At the r2SCAN+rVV10 on rev-vdW-DF2 geometries level, an ordered monolayer of the amine C6H7N (R-NH2 → RNH2*, R = phenyl) on bare Cu(111) (5.21 molecules per nm², 2 per cell) (remark: this kind of calculation missed its lab check; such changes were mostly too negative; not every molecule is bonded to the surface) shows an overlayer-induced change in work function ΔW of -1.11 eV. At the GGA-PBEsol level, ZrNi₂Si₂ (I4/mmm) shows an a of 3.7296 angstrom and a cell parameter along the c axis of 9.6383 angstrom. In experiments on it, a = 3.75, c = 9.68 Å (diffraction). At the r2SCAN+rVV10 level, the etch step (*Ge)(*Si)SiCl2 + HCl(g) → (*Si)SiCl3 + *GeH (HCl breaking the Si-Ge back bond; once the site has reacted with 1 HCl) on Si0.5Ge0.5(100)-(2×1), with one Cl on each dimer atom (1.22 nm² cell) (remark: includes the strain of a crowded layer; one random arrangement of the alloy) shows a change in zero-point energy from the adsorbed state to the transition state of -0.08 eV, a ZPE correction to E_TS (referenced to separated reactants) of -0.05 eV and a zero-point vibrational energy correction to the adsorption energy before reaction of 0.03 eV. At the r2SCAN meta-GGA level, the Σ5 (210)[001] symmetric tilt grain boundary in diamond-cubic Ge (remark: not checked against measurements) shows a separation energy per unit area with respect to the crystal's relaxed free surfaces of 2.00 J/m² and a work of separation of the perfect crystal along the grain boundary planes of 2.36 J/m². At the r2SCAN-D4/SMD//B3LYP-D4 level, the aqueous oxidation of the Si-Si bond of Si(OSiH3)(SiH3)2-SiH3 (a cluster model of silicon under its native oxide) by HO2⁻ (stepwise oxidative pathway, 1 M etchant, 3 added explicit waters) (remark: this method missed its lab check; rough, as its top isn't a saddle) shows a Δ‡G at 25 °C (greatest increase from the reactants or any preceding local minimum) of 21.8 kJ mol⁻¹ and a per-bond log10 TST rate (rate in s⁻¹) for 1 M etchant at T = 25 °C of 9.0. At the r2SCAN-D4/SMD//B3LYP-D4 level, the aqueous cleavage of the B-N bond of B(OH)2-NHB(NH2)2 (a cluster model of boron nitride) by OH⁻ (3 additional explicit water molecules, 1 M etchant, associative mechanism) (remark: this method missed its lab check) shows a Gibbs free energy of the product complex relative to the separated reactants at 25 °C of -26.8 kJ mol⁻¹. At the ωB97M-V//ωB97X-D3(BJ) level, gaseous SiEtCl (name: chloro(ethyl)silicon) (remark: not checked against measurements) shows a vertical ionization potential of 8.76 eV, an ionization energy (adiabatic) of 8.37 eV, a vertical first electron affinity of 0.56 eV and an anion VDE of 0.95 eV. According to r2SCAN meta-GGA, the F_O defect in a-In-Ga-O (In/Ga = 1/2) (O site with Ga–O = 1.84 Å and In–O = 2.11, 2.19 Å before defect formation) (remark: a learned potential made the glass; not checked against measurements; one site in one model) has an O-vacancy filling reaction energy vs. ½F₂ (q_empty = 0, q_filled = +1, E_F at CBM, favorable below zero) of -4.24 eV and an O-vacancy filling reaction energy vs. ½F₂ (q_empty = +2, q_filled = +1, E_F at CBM, favorable below zero) of -5.30 eV.